Calculated properties

| Formula | Space group | Case | Method | Remark | Theoretical bandgap [eV] | experiment |
|---|---|---|---|---|---|---|
| Hf₅Te₄ | No. 87 | (101) surface, 10.5 Å film | HSEsol | - | 0.0 | - |
| CdHgS₂ | No. 160 | (112̄0) surface, 4.1 Å film | HSE06@PBE | - | 2.5 | - |
| Ni₃Sb | No. 221 | (111) surface, 4.2 Å film | LDA | - | 0.0 | - |
| SbSe₄Sn₂ | No. 43 | - | HLE17 | - | 0.0 | - |
| Ba2MgZnGe2 | C2/m | - | HSE06 | - | 0.0 | - |
| CrRh | P4/mmm | (110) surface, 7.4 Å film | r2SCAN | - | 0.0 | - |
| CuLaO₃ | No. 14 | (100) surface, 12.8 Å film | HSE06 | - | 2.8 | - |
| GaNSr | No. 129 | (100) surface, 3.8 Å film | HSE06 | - | 1.3 | - |
| Sb₂SeTe₂ | No. 10 | - | r²SCAN+D3(BJ)-ATM+SOC | doubtful: the gap is so narrow that the bands may be crossed or inverted | 0.0 | Sb2SeTe2 (alloy, R-3m): band gap = 0.42 eV (98 K, FTIR) |
| PdScY | No. 62 | (001) surface, 8.3 Å film | MS1 | - | 0.0 | - |
| AlIrMo | - | (001)-oriented film, about 11 Å thick ({10-10} on the underlying hexagonal axes) | r2SCAN | - | 0.0 | - |
| C₂Ge₈PbSi₈Sn | No. 1 | - | PBEsol | - | 0.0 | - |